DFT results

Compound; Space group; System; Method; Remark; Result; expt.
rhombohedral ordered Sn0.4Si0.2Ge0.4; #160; +2.4% biaxial strain in the (0001) plane; DFT (r2SCAN); -; "lattice parameter a 4.331 Å; unit-cell parameter c 51.67 Å; calculated density 4.875 g/cm3; mean nearest-neighbour distance 2.558 Å; minimum first-shell distance around Si 2.404 Å; longest Si bond length in the first coordination shell 2.637 Å"; -
rhombohedral Cs4CrGeBr12; #166; -; MACE-MPA-0 (machine-learned potential); -; B0 9 GPa; -
tetragonal Ca3Sc2O6; #139; -; MACE-MPA-0+D3(BJ) (machine-learned potential); -; formation energy -3.33 eV per atom; -
K2OsBr6; Fm-3m; +1% uniaxial strain along [111]; DFT (r2SCAN); -; "mean density of states in a window of roughly ±0.2 eV centred on EF 0.586 states/eV per atom; near-EF spin polarization -100 %; maximum spin magnetic moment on a single atom 1.520 μ_B; energy difference ΔE with respect to the unstrained lattice 0.212 meV atom⁻¹; axial stress under uniaxial loading (tensile positive) 0.239 GPa"; -
SrPtCuGa2; P4/nmm; +1% biaxial strain in the (001) plane; DFT (PBEsol); -; cell volume per atom 19.1 Å^3/atom; -
orthorhombic CrGa2As2; #72; on the lattice of CrGa2Sb2; DFT (PBEsol); -; magnetization M 0.39 μ_B/atom; -
magnesium aluminum oxide spinel; -; +1.5% uniaxial strain along [111]; rigid-ion Morse (force field); -; cell volume per atom 9.5 Å^3/atom; unstrained MgAl2O4 (Fd-3m): volume = 9.87 Å³/atom (diffraction)
orthorhombic NbRuIrCu; #47; +2.4% biaxial strain in the (001) plane; DFT (r2SCAN); -; "lattice parameter a 3.704 Å; unit-cell parameter b 4.017 Å; unit-cell parameter c 3.905 Å; calculated density 12.85 g/cm3; mean nearest-neighbour distance 2.691 Å; minimum first-shell distance around Nb 2.691 Å"; -
monoclinic WHfTe4; #8; -; r²SCAN+rVV10; -; "calculated density 8.913 g/cm3; mean nearest-neighbour distance 2.776 Å; lattice parameter a 14.61 Å; unit-cell parameter b 3.582 Å; unit-cell parameter c 6.739 Å; cell angle beta (conventional cell) 112.7 deg"; -
Eu2Zn2GeSn; P-6m2; -; PET-OMat-S (machine-learned potential); without LO-TO splitting; highest Γ-point phonon frequency 214 1/cm; -
HfRhPtZn; I-4m2; -; DFT (r2SCAN); -; "lattice parameter a 4.146 Å; unit-cell parameter c 7.217 Å; calculated density 14.51 g/cm3; mean nearest-neighbour distance 2.748 Å"; -
tetragonal MgSc2Sn2; #127; -; optPBE-vdW; -; formation energy -0.49 eV per atom; -